rhombohedral ordered Si0.5Sn0.5 in R3m / PET-OMat-S (machine-learned potential) / volume: 28 Å³ per atom
tetragonal Al3Mo in I4/mmm, uniaxial strain ∥ [110]: -0.8% / SevenNet-l3i5 (machine-learned potential) / energy relative to the unstrained cell: 0.352 meV/atom / uniaxial stress, positive in tension: -0.942 GPa
Al3SbAs2O12 in C2 / GGA-PBEsol / mean electron mass: 0.93 electron masses
hexagonal Al5Mo in P6_322 / r²SCAN / volume: 15 Å³ per atom [experimental value: volume = 15.43 Å³/atom (diffraction)]